Q: What does rev-vdW-DF2 give for ordered AlSe0.75S0.25 [P3m1]?
A: The electron effective mass m* is 0.56 m_0.

Task: estimate the PBE+D3(BJ) result for S3SnTeTi [P3m1] (+1% biaxial strain in the (0001) plane, other dimensions held).
Answer: strain energy 1.647 meV per atom and average of the two in-plane principal stresses (tension taken as positive) 1.371 GPa

Q: What does DFT-PBEsol give for Ge2O8SiSn [Pmmm]?
A: The static dielectric constant is 17.3.

Q: What does MACE-MPA-0 (machine-learned potential) give for Cu5O4Tl3 [C2]?
A: The arithmetic mean of the Voigt and Reuss shear moduli is 3.77 GPa, the E_VRH is 10.86 GPa, the Poisson's ratio (Hill) is 0.439, the polycrystalline P-wave velocity is 2.180 km/s, the transverse elastic wave velocity in the polycrystal is 0.721 km/s and the Debye temperature derived from elastic moduli is 91.60 K.

Q: What does DFT-r2SCAN give for Al6TiW [C2/m] (+1.5% uniaxial strain along [010])?
A: The mean atomic volume is 15.2 Å3/atom.

Q: What does DFT-PBEsol give for AsMnPV [P3m1] (at 6 GPa)?
A: The mean density of states in a window of roughly ±0.2 eV centred on E_F is 0.693 states/eV per atom, the ⟨v_F⟩ is 2.315 10⁵ m/s, the spin polarisation in the vicinity of the Fermi level is 11.02 % and the highest spin moment of any atom is 1.596 Bohr magnetons.

Task: estimate the DFT-PBE result for S2Sb2Te [I4/mmm] (at 3 GPa) (remark: doubtful).
Answer: mean density of states in a window of roughly ±0.2 eV centred on E_F 0.123 states/eV per atom

Q: What does SevenNet-0 (machine-learned potential) give for C4Si3W [P3m1] (+1.5% biaxial strain in the (0001) plane)?
A: The strain energy is 4.962 meV per atom and the average of the two in-plane principal stresses (tension taken as positive) is 4.631 GPa.

Q: What does DFT-PBEsol give for lithium iron nitride (Li3FeN2) [Ibam] (-1.2% uniaxial strain along [010])?
A: The mean atomic volume is 8.5 Å3/atom.

Q: What does revTPSS give for MoO6Re [Amm2]?
A: The calculated bandgap is 0.00 eV.

Q: What does DFT-r2SCAN give for ordered Ge0.75Sn0.25 [P21/m] (+0.8% biaxial strain in the (001) plane)?
A: The mean atomic volume is 26.1 Å3/atom.

Q: What does DFT-PBEsol give for Ba2InNbO6 [P4/mmm] (+2% biaxial strain in the (001) plane) (remark: without LO-TO splitting)?
A: The highest optical phonon frequency at Γ is 760 cm⁻¹.

Task: estimate the PBE+D3(BJ) result for antimony sulfide iodide (SbSI) [Pnma] (+1.5% shear strain between [010] and [100]).
Answer: electron effective mass m* 0.33 m_0

Q: What does PET-MAD-S 1.6 (machine-learned potential) give for CHf2N [P4/mmm] (+3% biaxial strain in the (100) plane)?
A: The mean atomic volume is 12.6 Å3/atom.

Task: estimate the PW91 result for a two-dimensional crystal of titanium diselenide (TiSe2) (-1.2% biaxial strain in its plane).
Answer: mean density of states in a window of roughly ±0.2 eV centred on E_F 0.300 states/eV per atom, strain energy 3.484 meV per atom and average in-plane stress (tensile positive) -0.947 N/m

Q: What does MACE-MPA-0 (machine-learned potential) give for delta-niobium mononitride (on the lattice of HfN)?
A: The K_0 is 228 GPa.
Experimentally, NbN (Fm-3m) has a bulk modulus of 319 GPa (on a polycrystal).

Q: What does DFT-PBEsol give for barium antimonate (BaSb2O6) [P-31m] (-2.4% biaxial strain in the (11-20) plane) (remark: without LO-TO splitting)?
A: The highest optical phonon frequency at Γ is 660 cm⁻¹.

Task: estimate the PET-OMat-S (machine-learned potential) result for CNRuTa [P3m1] (remark: without LO-TO splitting).
Answer: highest optical phonon frequency at Γ 620 cm⁻¹

Task: estimate the DFT-PBE result for LiCo3Fe3Ge4 [R3m] (+0.5% biaxial strain in the (11-20) plane).
Answer: mean atomic volume 12.7 Å3/atom

Task: estimate the HSE06@PBE result for CsLiO6Ta2 [P4/mmm] (on the lattice of RbLiTa2O6).
Answer: calculated bandgap 3.69 eV

Q: What does rVV10 give for GeCr2SiTe6 [R3]?
A: The electron effective mass m* is 0.92 m_0.

Task: estimate the DFT-HSE06 result for MgO [Fm-3m] (at 20 GPa).
Answer: calculated bandgap 7.62 eV
In experiments on MgO (magnesia, Fm-3m) at ambient pressure, the band gap is 7.8 eV.

Q: What does DFT-PBEsol give for I6KPtRb [F-43m]?
A: The arithmetic mean of the Voigt and Reuss shear moduli is 5.68 GPa, the E_VRH is 14.92 GPa, the c11 is 18.06 GPa, the c12 is 10.98 GPa and the c44 is 7.79 GPa.

Task: estimate the DFT-PBE result for HfO4W [Pc] (+1% biaxial strain in the (001) plane).
Answer: mean atomic volume 11.3 Å3/atom

Task: estimate the LAK result for NbSi [Cmmm].
Answer: mean atomic volume 16.1 Å3/atom

Task: estimate the DFT-PBE result for RuSbAs [Pmn21] (+2% biaxial strain in the (010) plane).
Answer: longest center-to-vertex distance in the As coordination polyhedron 2.754 angstrom and lattice strain perpendicular to the (010) planes -0.836 %

Task: estimate the DFT-PBEsol result for MgZn6O7 [C2/m].
Answer: mean atomic volume 9.7 Å3/atom

Task: estimate the GLLB-SC result for Br2F2Sn [Cmmm] (remark: doubtful).
Answer: hole eff. mass (directional harmonic avg.) 3.404 m_0

Q: What does SevenNet-l3i5 (machine-learned potential) give for CuAlF4 [Cmmm] (remark: without LO-TO splitting)?
A: The highest optical phonon frequency at Γ is 592 cm⁻¹.

Task: estimate the DFT-HSE06 result for a two-dimensional crystal of MoSe4Ti (on the lattice of WMoSe4) (remark: doubtful: this k-mesh is coarse for a metal).
Answer: work function Φ 5.74 eV

Q: What does PET-OMat-S (machine-learned potential) give for AuIn3Pd4 [P-6m2] (remark: without LO-TO splitting)?
A: The highest optical phonon frequency at Γ is 191 cm⁻¹.

Q: What does DFT-PBE give for Ir4PdSi [P-6m2]?
A: The mean atomic volume is 14.5 Å3/atom.